When HgSO4 (Pmn21) is measured, the formation enthalpy is -707.4 kJ/mol (powder, standard thermochemical table). According to GGA-PBE, mercury(II) sulfate (HgSO₄) (space group Pmn2₁) has a formation energy of -1.01 eV per atom.